formula & space group & system & method & remark & result & experiment \\
\hline
tetragonal Cs$_{2}$HAuBr$_{6}$ & I4/mmm, No. 139 & - & PET-OMat-S (machine-learned potential) & without LO-TO splitting & ω$_{max}$(Γ) 687 1/cm & - \\
orthorhombic InAl$_{5}$SbAs$_{5}$ & Pmm2, No. 25 & - & mTASK & - & calculated min. direct gap 1.847 eV & - \\
hexagonal YPd2Al3 & P6/mmm, no. 191 & constrained to the UPd2Al3 lattice & r²SCAN & - & calculated bandgap 0.00 eV & - \\
cubic ordered Mg$_{0.25}$Cd$_{0.75}$Te & Pm$\bar{3}$m, No. 221 & - & rMS-RPBEl & - & calculated bandgap 0.00 eV & - \\
orthorhombic ZrCoSi & Pnma, No. 62 & +1.2% isotropic strain within the (010) plane & r²SCAN & - & DOS within ~0.4 eV of E$_{F}$ 0.660 states/eV per atom; strain energy 4.064 meV/atom; average in-plane stress (σ$_{xx}$ + σ$_{yy}$)/2 (tensile > 0) 3.622 GPa & - \\
ZnGaNO & Pca21 & - & r²SCAN & - & photon energy at which the absorption coefficient reaches 10 μm⁻¹ 3.510 eV; n(193 nm) 2.421; k (193 nm) 0.784 & - \\
orthorhombic CdAlF$_{5}$ & Immm, No. 71 & keeping the CuAlF$_{5}$ lattice & PBEsol & - & photon energy at which the absorption coefficient reaches 10 μm⁻¹ 6.999 eV; power reflection coefficient at 589 nm 3.590 %; n(589 nm) 1.468; k (589 nm) 0.000; n(193 nm) 1.659; k (193 nm) 0.034 & - \\
MgB2O4 & I4/m & - & PBEsol & - & mean atomic volume 9.4 Å³ per atom & - \\
tetragonal ordered Ga$_{0.2}$Al$_{0.8}$P$_{0.8}$As$_{0.2}$ & I$\bar{4}$, No. 82 & - & MACE-MPA-0 (machine-learned potential) & - & lowest ω$_{opt}$(Γ) (< 0 if imaginary) 120.2 1/cm & - \\
triclinic C$_{4}$H$_{12}$F$_{4}$O$_{2}$S$_{2}$Sn$_{2}$ & P$\bar{1}$, No. 2 & external pressure of 6 GPa & r²SCAN+D3(BJ) & - & a 5.049 Å; lattice parameter b 7.271 Å; c-axis length 7.178 Å; mass per unit volume 3.306 g/cm³; mean distance to the closest neighbouring atom 1.374 Å; minimum first-shell distance around S 1.535 Å & C4H12F4O2S2Sn2 (P-1): a = 5.672, b = 7.76, c = 7.88 Å (single crystal, 100 K, single-crystal X-ray diffraction, on the paper's own axes) \\
monoclinic Ca$_{2}$RhZnO$_{6}$ & C2/m, No. 12 & - & PBEsol & - & DOS within ~0.2 eV of E$_{F}$ 0.414 states/eV per atom; spin polarization around the Fermi energy -10.73 %; maximum local spin moment 1.209 μ_B & - \\
IrCo & Pm-3m & on the lattice of IrAl & r²SCAN & - & elastic stiffness c12 204.1 GPa; elastic stiffness c44 159.3 GPa; maximum local spin moment 2.325 μ_B; polycrystalline Poisson's ratio ν (Hill average) 0.323; polycrystalline P-wave velocity 4.782 km s⁻¹; isotropic aggregate V$_{S}$ 2.447 km s⁻¹ & - \\